## V-Pd-Pt compound V₄Pd₅Pt₃ [#5]
PET-OMat-S (machine-learned potential) results
remark: without LO-TO splitting
highest-frequency Γ mode without LO–TO splitting: 233 cm-1

## monoclinic CaGe₂O₅, +2.4% biaxial strain in the (100) plane
rigid-ion Morse (force field) results
strain energy per atom: 12.79 meV per atom
average in-plane normal stress (+ tensile, − compressive): 6.887 GPa

## PbCuF4 [C2/m]
PBEsol+SOC results
maximum local spin moment: 0.672 μ_B
maximum magnitude of the site-projected orbital moment: 0.041 μ_B

## CdZn3S3Se [P3m1]
LDA results
harmonic average of the effective mass of holes over crystal directions: 0.358 m₀

## In₂Al₄As₃Sb₃ [#156]
PET-OMAD-S+D3(BJ) (machine-learned potential) results
isotropic shear modulus μ (Hill approximation): 26.05 GPa
polycrystalline Young's modulus (Hill): 67.91 GPa
elastic constant C11: 95.10 GPa
elastic constant C12: 39.26 GPa
elastic constant C13: 34.22 GPa
elastic constant C33: 112.5 GPa

## Mn3Cu3Se8 [R-3m], spins 120° order
LDA results
calculated bandgap: 0.00 eV

## lanthanum manganese aluminum carbide La₂Mn₂Al₂C [#12]
MACE-MPA-0 (machine-learned potential) results
remark: without LO-TO splitting
highest-frequency Γ mode without LO–TO splitting: 647 cm-1

## vanadium silicide V₃Si [#121]
MACE-MPA-0 (machine-learned potential) results
volume per atom: 13.2 Å3/atom
experimental value: V3Si (Pm-3n): volume 13.03 Å³/atom (diffraction)

## cesium thorium chloride Cs₂ThCl₆ [#225]
PBEsol results
enthalpy of formation: -2.20 eV atom⁻¹
experimental value: Cs2ThCl6 (P-3m1): formation enthalpy -2128 kJ/mol (298 K, solution calorimetry in hydrochloric acid)

## Sc-Rh-Al compound ScRh₄Al₃ [#166], on the lattice of ScRh4Ga3
MACE-MPA-0 (machine-learned potential) results
bulk modulus B0: 168 GPa

## InGa₅BP₇ [#160]
r2SCAN results
ρ_calc: 4.144 g/cm³
mean distance to the closest neighbouring atom: 2.292 Å
lattice parameter a: 3.815 Å
length of lattice vector c: 65.90 Å
mean first-shell distance at the P site: 2.344 Å

## Pt-Ni compound PtNi₄ [#71]
MACE-MPA-0 (machine-learned potential) results
lowest zone-centre optic mode frequency (negative when imaginary): 97.25 cm-1

## Nb3Ru [Cmcm]
WC results
near-Fermi-level density of states (DOS, window half-width ≈ 0.2 eV): 0.623 states/eV per atom

## Co-Ni-Al compound CoNiAl₆ [#187]
MACE-MPA-0 (machine-learned potential) results
lowest zone-centre optic mode frequency (negative when imaginary): 103.1 cm-1

## Mg2Be2ZnTe5 [R3m], at 0.5 GPa
r2SCAN results
near-Fermi-level density of states (DOS, window half-width ≈ 0.2 eV): 0.209 states/eV per atom

## Cd-Ir-Li compound CdIrLi₂ [#139]
LDA results
remark: doubtful
near-Fermi-level density of states (DOS, window half-width ≈ 0.2 eV): 0.340 states/eV per atom
mean Fermi velocity ⟨vF⟩: 6.275 10⁵ m/s

## hafnium tantalum tungsten carbide HfTaW₂C₄ [#12]
r2SCAN results
near-Fermi-level density of states (DOS, window half-width ≈ 0.2 eV): 0.201 states/eV per atom

## Magnéli phase V₉O₁₇, -0.75% biaxial strain in the (001) plane
LDA results
magnetic moment per atom: 0.42 μB/atom

## Hf₂VS₂Se₄ [#164]
v2-sregTM results
magnetic moment per atom: 0.12 μB/atom

## TaNbMo2 [Pmmm]
PBEsol results
remark: without LO-TO splitting
highest-frequency Γ mode without LO–TO splitting: 258 cm-1

## rhombohedral perovskite BiAlO₃
r2SCAN results
elastic constant C44: 61.81 GPa
Hill-averaged Poisson ratio: 0.266
polycrystalline longitudinal elastic wave velocity vl: 5.346 km s⁻¹
polycrystalline transverse sound velocity: 3.021 km s⁻¹
Debye temperature from elastic wave velocities: 448.6 K

## barium gallium lead oxide BaGa₂PbO₆ [#148]
SevenNet-0 (machine-learned potential) results
lowest zone-centre optic mode frequency (negative when imaginary): 75.44 cm-1

## Au-Cu-In compound AuCu₂In₂ [#107]
PBEsol results
calculated bandgap: 0.00 eV

## niobium carbide Nb₂C [#164], +1% biaxial strain in the (11-20) plane
r2SCAN results
lattice parameter a: 3.152 Å
length of lattice vector c: 5.032 Å
ρ_calc: 7.649 g/cm³
mean distance to the closest neighbouring atom: 2.198 Å
shortest Nb–neighbor distance in the first coordination shell: 2.198 Å
longest Nb bond length in the first coordination shell: 2.218 Å
experimental value: unstrained Nb2C (Mo2C type, P-3m1): a = 3.122, c = 4.964 Å, density 7.85 g/cm³ (x-ray)